PtC2O4N3H8Cl2 (P-1): theory against experiment

### Volume
| source | value | notes |
|---|---|---|
| r²SCAN+rVV10 | 11.13 Å³/atom | calculated |
| measured | 10.68 Å³/atom | 293 K, diffraction |